DFT results

PBEsol gives YLu₃C₂F₄ (Cm, No. 8) a shear modulus (Hill average) of 21.49 GPa, a Young's modulus (Hill average) of 51.99 GPa, a Poisson's ratio (Hill average) of 0.210, a longitudinal speed of sound in a polycrystal of 2.836 km/s and a transverse speed of sound in a polycrystal of 1.718 km/s. PBEsol predicts that SrHfO3 (R-3) (+1% biaxial strain in the (0001) plane) (remark: without LO-TO splitting) has a highest zone-center phonon of 642 cm-1. r2SCAN-L gives VRu2Si (Fm-3m) (at 5 GPa) (remark: not the ground state) a magnetic moment of 0.2 μB/atom. PET-MAD-S 1.6 (machine-learned potential) predicts that BaAgBiSe3 (P21/m) (remark: without LO-TO splitting) has a highest zone-center phonon of 157 cm-1. HSE06+BSE predicts that K₃TeO₄Cl (P4̄3m, No. 215) has a binding energy of the lowest direct exciton of 2.929 eV and an energy of the lowest bright exciton of 3.297 eV. EV93 predicts that TlCdBiCl₆ (P312, No. 149) has a calculated band gap of 4.0 eV. HSE06+D3(BJ) gives ScPS₄ (P1̄, No. 2) a calculated band gap of 2.7 eV. LDA predicts that perovskite KTaO₃ (input structure in space group P4mm) has a calculated smallest direct gap of 2.696 eV. When it is measured, the smallest direct gap is 4.15 eV (295 K, spectroscopic ellipsometry). r2SCAN gives Fe₂CoPd₃ (P2/m, No. 10) a formation energy of -0.1 eV/atom. r2SCAN+D3(BJ) predicts that CB4Cl6O (R3m) (at 3 GPa) has a lowest optical phonon at the zone centre (negative if imaginary) of 42.54 cm⁻¹. HSE06 predicts that HfZr2TiO8 (I-42m) (+2% biaxial strain in the (001) plane, other dimensions held) has a calculated band gap of 5.1 eV. PBEsol+SOC gives TiCuZn (P6₃/mmc, No. 194) a density of states within about 0.2 eV of the Fermi level of 0.675 states/eV per atom. PBEsol predicts that TaTiNbAu (P4mm, No. 99) (at the lattice parameters of HfTiNbAu) has a density of states within about 0.2 eV of the Fermi level of 0.957 states/eV per atom and a mean Fermi velocity of 3.450 10⁵ m/s. OFR2 gives CoNi4Al5 (P4/mmm) a formation energy of -0.6 eV/atom. LDA gives LiRhS₂ (P3̄m1, No. 164) ([0001], [11̄00] shear strain component = +1.5%) an energy relative to the unstrained cell of 0.386 meV/atom and a shear stress of 0.550 GPa. HSE06+D3(BJ) gives CuC2NH2Br (P-1) (+2.4% biaxial strain in the (010) plane) a calculated smallest direct gap of 2.467 eV. LDA gives CsNaAuBi (Ama2) a volume of 35 Å³/atom. r2SCAN gives Lu₂N (P3̄m1, No. 164) a resistivity from phonons at 300 K (in the basal plane) of 42.14 μΩ cm, a resistivity from phonons at 300 K (along c) of 52.58 μΩ cm, an electron-phonon coupling constant λ of 0.455 and an electrons' mean free path at 300 K of 3.437 nm. r2SCAN predicts that Ba₂ZnSeO₆ (Fm3̄m, No. 225) (-1.2% (001) biaxial strain) has a density of 6.780 g/cm³, a mean distance to the nearest neighbour of 2.052 Å, a shortest distance from Ba to its first shell of neighbours of 2.794 Å, a longest distance from Ba to its first shell of neighbours of 2.833 Å and a strain normal to the (001) plane of 1.885 %. HSE06 predicts that alpha-ThSi2-type LaGe2 (I41/amd) (+1.5% uniaxial strain along [001], other dimensions held) (remark: without LO-TO splitting) has a highest zone-center phonon of 213 cm-1. HSE06 predicts that GaAl2BP4 (Pm) has a volume of 18 Å³/atom. PBEsol+D3(BJ) gives normal spinel MgAl₂O₄ (under uniaxial strain of +2.4% in the [111] direction) a mean electronic relative permittivity of 3.093, a long-wavelength refractive index (mean over directions) of 1.759 and a birefringence (extraordinary less ordinary index) of 0.014. As measured, unstrained MgAl2O4 (Fd-3m) has an electronic permittivity of 2.77 (300 K, infrared reflectance). As measured, unstrained MgAl2O4 (spinel, Fd-3m) has a refractive index of 1.719 (at 589 nm, natural mineral). PET-OMAD-S (machine-learned potential) gives Nb4Cu (Fmmm) a lowest optical phonon at the zone centre (negative if imaginary) of 62.66 cm⁻¹. r2SCAN predicts that TaMoIr10 (C2/m) has a lattice constant a of 7.747 Å, a lattice constant b of 7.767 Å, a lattice constant c of 6.104 Å, a density of 20.97 g/cm³, a mean distance to the nearest neighbour of 2.698 Å and a β of the conventional cell of 108.5 °.